Computed values

According to MACE-MPA-0 (machine-learned potential), monoclinic Fe2PtPd4Ni5 in Pm, No. 6 (ε_biax = +2.25% in the (001) plane) has an average volume per atom of 14 A^3/atom. At the HSE06+D3 level, C18H4Cl4N4S4 in P-1 (at 0.5 GPa) shows an average volume per atom of 14 A^3/atom. Experimentally, C18H4Cl4N4S4 (P-1) at ambient pressure has a volume of 13.47 Å³/atom (93 K, diffraction). At the PBEsol level, tetragonal Fe2AgGa3 in P4/mmm, No. 123 shows an E_f of -0.1 eV atom⁻¹. According to PBEsol+DMFT, orthorhombic Rh5Ag3 in Pmm2, No. 25 (in the unit cell of Co5Ag3) has a largest persistent d-electron local moment in the paramagnet of 0.196 Bohr magnetons, a maximum short-time (τ = 0) d-shell moment of 1.298 Bohr magnetons and a ratio of the quasiparticle effective mass to the band mass of 1.256. At the HSE06 level, tetragonal MoIrRu3Ni3 in P-4m2, No. 115 (in the unit cell of MoIrCo3Ni3) shows a calculated E_gap of 0.0 eV. According to HSE06, monoclinic ordered Rb1.5Na0.5AuSb in Pm, No. 6 (remark: doubtful: it includes the strain energy of another functional's geometry) has an E_f of -0.5 eV atom⁻¹. According to r2SCAN+D3(BJ), hexagonal CaAuAs in P-6m2, No. 187 (uniaxial strain ∥ [1-100]: -1.2%) has a density of states within about 0.2 eV of the Fermi energy of 0.235 states/eV per atom and an average electron speed at the Fermi level of 4.435 10⁵ m/s. At the r2SCAN+D3(BJ)-ATM level, monoclinic C28H22O2S4 in P21/c, No. 14 (at 2 GPa) shows an average volume per atom of 9 A^3/atom. Measurements on C28H22O2S4 (P21/c) at ambient pressure find a volume of 10.96 Å³/atom (173 K, diffraction). At the HSE06 level, triclinic Ga3BPAs2Sb in P1, No. 1 shows a calculated minimum direct band gap of 1.133 eV and a hole eff. mass (directional harmonic avg.) of 0.169 m_0. According to rMS-RPBEl, hexagonal SrTi2HfO6 in P-6m2, No. 187 has a total magnetic moment per atom of 0.2 μB per atom. According to LDA, trigonal Ba2CdBr6 in P-31m, No. 162 has a calculated E_gap of 2.8 eV. According to PBEsol, Ti7Fe4Co2 in C2/m (at 6 GPa) has a density of states within about 0.4 eV of the Fermi energy of 1.206 states/eV per atom, a degree of spin polarisation around E_F of -10.53 % and a maximum local spin moment of 0.827 Bohr magnetons.